First-principles data

DFT-LDA gives Ag2O4PbSi (space group #164) (at a pressure of 4 GPa) a unit-cell edge length a of 2.910 Å, a cell parameter along the c axis of 14.48 Å, a crystal density of 8.054 g cm⁻³, a mean nearest-neighbour distance of 2.091 Å and a ⟨dNN⟩ (Si site, 6-fold coordination) of 1.870 Å.
PBE+U gives FeMn4O8Zn (space group #216) a net magnetic moment μ of 0.86 μB per atom.
GW (G₀W₀@PBE) predicts that wurtzite GaP (+1.6% isotropic strain within the (10-10) plane) has a calculated direct gap Eg,dir of 1.957 eV. In the lab, GaP (P63mc) shows a band gap of 2.19 eV (nanostructure, film, 10 K, photoluminescence excitation).
rev-vdW-DF2 predicts that ClIn2N (space group #31) has a unit-cell edge length a of 3.336 Å, a length of lattice vector b of 10.40 Å, a cell parameter along the c axis of 5.026 Å, a crystal density of 5.315 g cm⁻³ and a mean nearest-neighbour distance of 2.374 Å.
PBE0@PBE gives F8PbSr3 (space group #221) (cell parameters taken from Ca3PbF8) a calculated direct gap Eg,dir of 7.875 eV.
r2SCAN meta-GGA predicts that CdHg4Te5 (space group Imm2) has a unit-cell edge length a of 4.658 Å, a length of lattice vector b of 23.25 Å, a cell parameter along the c axis of 6.561 Å, a crystal density of 7.258 g cm⁻³ and a mean nearest-neighbour distance of 2.844 Å.
MACE-MPA-0 (machine-learned potential) predicts that MoNbPt4Si6 (space group #6) (uniaxial ε_[010] = -1.5%, ε⊥ = 0) has an E_strained − E_unstrained of 2.798 meV per atom and a uniaxial stress (tension positive) of -4.060 GPa.
DFT (PBE) gives PbSb2O6-type O6Sb2Sr (-1.5% isotropic strain within the (0001) plane) a unit-cell edge length a of 5.273 Å, a cell parameter along the c axis of 5.541 Å, a crystal density of 5.316 g cm⁻³, a mean nearest-neighbour distance of 2.072 Å, a min. Sr–1NN distance of 2.564 Å and a distance from Sr to its farthest first-shell neighbor of 2.564 Å. In experiments on unstrained O6Sb2Sr (P-31m), a = 5.272, c = 5.366 Å.
DFT (PBEsol) predicts that YHf2Zr (space group P-6m2) (at 0.5 GPa) has a mean atomic volume of 23.4 A^3/atom.
PBE+SOC predicts that a sheet of GeS (remark: doubtful: it relaxed to a cell whose proportions differ from the given one's by over 8%) has a valence band maximum below the vacuum level of 5.07 eV.
Stillinger-Weber (force field) gives 4H-ZnS (space group P63mc) (-0.75% biaxial strain in the (0001) plane) an E_strained − E_unstrained of 0.766 meV per atom and an average in-plane stress (σxx + σyy)/2 (tensile > 0) of -0.867 GPa.
SevenNet-l3i5 (machine-learned potential) predicts that AgNO3 (space group R-3c) has an enthalpy of formation of -0.27 eV per atom. In the lab, AgNO3 (Pbca) shows a formation enthalpy of -124.4 kJ/mol (298 K).